According to mBEEF, neutral Ca on the Cu site (Ca_Cu) in Ca4IrCu [C2/c, #15] (supercell size: 24 atoms) has a density of states within about 0.4 eV of the Fermi level of 0.615 states/eV per atom.

According to r2SCAN+SOC, Ag substituting for Li in LiIrSn4 [Fmmm] (1 in 4) has a density of states within about 0.4 eV of the Fermi level of 0.220 states/eV per atom.

According to rVV10, a sheet of CuSe2Cl [P21/c, #14] (N = 2 layers) has a cleavage energy of 0.37 J/m².

According to r2SCAN, the (100) surface of ordered CdSn0.5Si0.5P2 [I-4, #82] (film 11.5 angstroms in thickness) has an electron affinity of 4.06 eV.

According to HSE06, Ta-site Ir (Ir_Ta) in tantalum disilicide (TaSi2) [P3212, #153] (sublattice concentration 1/9) has a density of states within about 0.4 eV of the Fermi level of 0.211 states/eV per atom.

At the EAM (force field) level, the (11-20) surface of Ta4Mo3 [R3m, #160] (film 6.8 angstroms in thickness) shows a surface energy of 2.14 J/m².

According to HSE06, SrCuGe [P63/mmc, #194] has a calculated band gap of 0.00 eV.

According to rev-vdW-DF2, La-site Y (Y_La) (15-fold site) in La2Zn5Sn [P21/m, #11] (sublattice concentration 1/8) has a density of states within about 0.4 eV of the Fermi level of 0.464 states/eV per atom.

At the MACE-MPA-0+D3(BJ) (machine-learned potential) level, a sheet of Mg2VI6 [C2/m, #12] (1 monolayer) shows a cleavage energy of 0.19 J/m².

According to r2SCAN, a neutral Sn vacancy (site 1 of 3) in Sn3GeSi10 [R3m] (42-atom cell) has a largest shift of a host atom of 2.396 Å.

In the lab, InSbSe3 (Pnma) shows a band gap of 0.92 eV (optical measurement). At the HISS level, InSbSe3 [Cmc21] shows a calculated band gap of 0.91 eV.

According to r2SCAN, the (110) surface of Rb3CoH6 [Fm-3m, #225] (film 11.9 angstroms in thickness) has an ionization potential of 2.63 eV.

At the optB88-vdW level, AgSnBi [R-3m, #166] shows a density of states within about 0.4 eV of the Fermi level of 0.313 states/eV per atom.

At the MACE-MPA-0 (machine-learned potential) level, ordered KPbAs0.5Sb0.5 [P3m1, #156] shows a lowest optical phonon at the zone centre (negative if imaginary) of 24.54 cm⁻¹.

According to PBEsol, the (100) surface of PdCuGa [I4mm, #107] (film 7.7 angstroms in thickness) has a work function of 4.56 eV.

At the PBEsol level, a neutral Ag interstitial in AgBiOSe [P4/nmm] (32-atom cell, from the pure elements) shows a defect formation energy of 1.97 eV.

According to HSE06, TaMoSe2Te2 [P3m1, #156] (remark: doubtful) has a largest spin moment on one atom of 0.574 μB.

At the HISS level, a neutral native In interstitial (In_i) in Sr6AgIn [C2/m, #12] (supercell size: 32 atoms) shows a density of states within about 0.4 eV of the Fermi level of 0.742 states/eV per atom.

At the PBEsol level, Sc2Hf2N3 [C2/m, #12] shows a bulk modulus of 191 GPa.

According to r2SCAN, ordered CdS0.2Se0.6Te0.2 [R3m, #160] has a mean electron mass of 0.09 electron masses.

According to SevenNet-l3i5+D3(BJ) (machine-learned potential), Sb2Te3Se2 [Cm, #8] (remark: doubtful: it relaxed to a cell whose proportions differ from the given one's by over 8%) has an energy of formation of -0.02 eV per atom.

At the r2SCAN level, the (100) surface of Cs2GeCl5Br [I4mm, #107] (film 11.0 angstroms in thickness) shows a surface energy of 0.13 J/m².

At the HSE06 level, a (110) film of MoP (about 8 Å thick) shows a work function of 4.43 eV.

At the HSE06 level, the (0001) surface of TiZn6 [R-3m] (6.9 Å film) shows a work function of 3.86 eV.